HfZrTiTe6 (P312) by r2SCAN+D3(BJ) => volume 29.5 Å³/atom
Ni₄PtPdFe₂B₄ (Amm2) by DFT (PBEsol) => volume 9.4 Å³/atom
WRu2Ga (Fm-3m) by revTPSS => volume 14.1 Å³/atom
rock-salt indium monoarsenide by DFT (PBEsol) => volume 22.5 Å³/atom [experiment: InAs (F-43m): volume 27.79 Å³/atom (diffraction)]
Ta4Nb2C3 (P31m) by SevenNet-l3i5 (machine-learned potential) => volume 14.1 Å³/atom
Cu2InBTe2Se2 (P1) by PET-OMAD-S (machine-learned potential) => volume 22.6 Å³/atom
MgAuTa₂ (P4/mmm) by HSEsol => volume 17.6 Å³/atom
Ti₂BTe (R3̄m) by r2SCAN meta-GGA => volume 16.3 Å³/atom